Calculated properties

DFT-HSE06 gives Cd3ZnS4 (Pm) a calculated widest gap near the Fermi level of 2.240 eV and a calculated gap between filled and empty levels of 2.240 eV.
optPBE-vdW gives rock salt magnesium selenide (Fm-3m) a calculated widest gap near the Fermi level of 1.826 eV and a calculated gap between filled and empty levels of 1.826 eV. In experiments on MgSe (zinc blende, F-43m), the band gap is 4.05 eV (300 K).
r2SCAN+SOC gives a Se(Sb) center (site 2 of 8) in InGa4Al3Sb8 (Cm) (1 of 24 replaced) a calculated widest gap near the Fermi level of 0.264 eV and a calculated gap between filled and empty levels of 0.000 eV.
rMGGAC gives a Sb(Pb) center (next to 3 Se and 3 Te) in Pb4SSe2Te (R3m) (1 of 16 replaced) a calculated widest gap near the Fermi level of 0.848 eV and a calculated gap between filled and empty levels of 0.000 eV.
DD-r2SCANH predicts that a Se(Zn) center (site 1 of 2) in Zn3Ta2O8 (C2/c) (1 of 6 replaced) has a calculated widest gap near the Fermi level of 3.951 eV and a calculated gap between filled and empty levels of 3.951 eV. As measured, undoped Zn3Ta2O8 (C2/c) has a band gap of 4.5 eV (powder, UV-Vis diffuse reflectance).
DD-r2SCANH gives a neutral v(Si) center in CaSiF6 (calcium silicofluoride) (R-3) (supercell of 32 atoms) (remark: doubtful) a calculated widest gap near the Fermi level of 6.680 eV.
optB88-vdW predicts that a neutral Li(i) center in Al4As3Sb (P3m1) (supercell of 64 atoms) has a calculated widest gap near the Fermi level of 0.711 eV and a calculated gap between filled and empty levels of 0.000 eV.
DFT (LDA) predicts that a W(Ti) center in Ruddlesden-Popper distrontium titanate (I4/mmm) (1 of 9 replaced) has a calculated widest gap near the Fermi level of 1.996 eV and a calculated gap between filled and empty levels of 0.060 eV. In experiments on Sr2TiO4 (I4/mmm), the optical gap is 3.46 eV (from a Tauc plot for an indirect gap, at an unstated temperature, by diffuse reflectance, on a powder).
r2SCAN0 predicts that a Co(Ge) center in stannite CZGeS (I-42m) (1 of 4 replaced) (remark: doubtful) has a calculated widest gap near the Fermi level of 1.696 eV and a net spin moment of the cell of 3 μB. As measured, undoped Cu2ZnGeS4 (stannite, I-42m) has a band gap of 2.25 eV (300 K, direct).
TASK gives a neutral v(Al) center (site 2 of 2) in Al4AsSb3 (I-42m) (supercell of 32 atoms) a calculated widest gap near the Fermi level of 1.594 eV and a calculated gap between filled and empty levels of 0.000 eV.
DFT-HSE06 predicts that Ga3Al4As7 (Imm2) has a calculated widest gap near the Fermi level of 2.069 eV and a calculated gap between filled and empty levels of 2.069 eV.
DFT-HSE06 gives a Sb(Mg) center in MgVO3 (Cmcm) (12.5% Sb doping) (remark: doubtful) a calculated widest gap near the Fermi level of 1.399 eV.
MS1 gives a Hg(Cd) center (site 2 of 2) in Mg3Cd3Zn2Se8 (P-4) (1 of 6 replaced) a calculated widest gap near the Fermi level of 1.784 eV and a calculated gap between filled and empty levels of 1.784 eV.
DFT-PBEsol gives a neutral Se vacancy in CsHSe (R3m) (36-atom cell) a calculated widest gap near the Fermi level of 2.229 eV and a calculated gap between filled and empty levels of 2.229 eV.
DFT-HSE06 predicts that beta-arsenic(III) telluride has a calculated widest gap near the Fermi level of 0.481 eV and a calculated gap between filled and empty levels of 0.481 eV. In the lab, As2Te3 (monoclinic, C2/m) shows a band gap of 1.0 eV (0 K).
DD-RSH-CAM gives K2NaTa3O9 (P-3m1) a calculated widest gap near the Fermi level of 4.529 eV and a calculated gap between filled and empty levels of 4.529 eV.